First-principles data

At the r2SCAN level, B-Ta₂O₅ ((001)-plane biaxial strain: +2.4%) shows a lattice parameter along the a axis of 13.15 angstrom, a unit cell dimension b of 4.990 angstrom, a c lattice constant of 5.444 angstrom, a ρ of 8.463 g/cm³, an average nearest-neighbor distance of 1.911 angstrom and a smallest first-neighbour distance of tantalum of 1.852 angstrom. Experimentally, Ta2O5 (C2/c) has a = 12.785, b = 4.854, c = 5.528 Å (X-ray powder diffraction, on the paper's own axes). Experimentally, unstrained Ta2O5 (phase not stated) has a density of 7.93 g/cm³ (298 K).
At the HSE06@PBE level, 3R-WS2 (space group R3m) (-1.6% uniaxial strain along [11-20]) shows a calculated lowest direct band-gap energy E_dir of 2.550 eV. Measurements on unstrained WS2 (3R, R3m) find a smallest direct gap of 2.06 eV (77 K, A exciton transition energy, exciton binding not added).
At the PBE+D3(BJ) level, W₂MoReS₈ (space group Pmm2) shows a formation energy of -0.8 eV per atom.
According to PBEsol, NaNbSe2 (space group P63/mmc) has a lattice parameter along the a axis of 3.517 angstrom, a c lattice constant of 14.88 angstrom, a ρ of 5.705 g/cm³, an average nearest-neighbor distance of 2.683 angstrom, a smallest first-neighbour distance of niobium of 2.606 angstrom and a d_max from Nb to its first coordination shell of 2.606 angstrom. Experimentally, NaNbSe2 (P63/mmc) has a = 3.476, c = 15.366 Å (diffraction).
At the LDA level, ilmenite-type MgGeO3 (space group R-3) shows a calculated lowest direct band-gap energy E_dir of 3.918 eV. When MgGeO3 (Pbca) is measured, the optical gap is 5.68 eV (polycrystal, 295 K, diffuse reflectance).
At the r2SCAN+rVV10 level, Sr₂InTaO₆ (space group P4/mmm) (at the lattice parameters of Sr₂InVO₆) shows a calculated electronic band gap of 0.6 eV. Experimentally, unstrained Sr2InTaO6 (P21/c) has a band gap of 3.84 eV (powder, diffuse reflectance).
At the LAK level, Lu₆AuHg (space group Pm3̄) (remark: doubtful: it includes the strain energy of another functional's geometry) shows a formation energy of -0.1 eV per atom.
At the PBE level, Ge₃Sb₄ (space group P6₃/m) shows an elastic constant C11 of 33.52 GPa, an elastic constant C12 of 17.92 GPa, an elastic constant C13 of 22.25 GPa, an elastic constant C33 of 51.74 GPa and an elastic constant C44 of 0.17 GPa.
According to PBE, GeSiN₂O (space group P2₁) ((100)-plane biaxial strain: +1.5%) has an electron effective mass m* of 0.41 m_0.
At the PET-OMat-S (machine-learned potential) level, ordered Mg₀.₇₅Zn₀.₂₅O (space group C2/m) ((001)-plane biaxial strain: +1.5%) shows a minimum optical phonon frequency ω_min at the Γ point (imaginary modes negative) of 126.4 cm-1.
At the PBEsol level, ordered Ga₀.₂₅Al₀.₇₅N (space group P3m1) shows a lattice parameter along the a axis of 3.130 angstrom, a c lattice constant of 10.08 angstrom, a ρ of 4.013 g/cm³ and an average nearest-neighbor distance of 1.902 angstrom.
At the r2SCAN level, Ta2AsP (space group Imm2) (-3% biaxial strain in the (001) plane, other dimensions held) shows an average nearest-neighbor distance of 2.499 angstrom, a smallest first-neighbour distance of arsenic of 2.542 angstrom and a d_max from As to its first coordination shell of 2.565 angstrom.